Benchmark for CsC6O3NH4 (P21/c)

Volume: calculated: DFT (r2SCAN) 12.84 Å³/atom; r2SCAN+rVV10 12.08 Å³/atom | lab: 12.73 Å³/atom (296 K, diffraction)